Calculated properties

* Cd2OSe [#156], at 1 gigapascals: HSE06 mean atomic volume 21.7 Å^3/atom
* L21 MnPd2In, biaxially strained by -1.5% in the (001) plane: HSE06 near-Fermi-level density of states (DOS, window half-width ≈ 0.2 eV) 0.340 states/eV per atom, degree of spin polarisation around EF -13.41 %, largest local spin magnetic moment μ_spin 4.521 μB, strain energy 0.333 meV atom⁻¹, average in-plane stress (σxx + σyy)/2 (tensile > 0) -0.791 GPa [measured: unstrained MnPd2In (Fm-3m): ordered moment 4.3 μB (powder, for Mn, neutron diffraction)]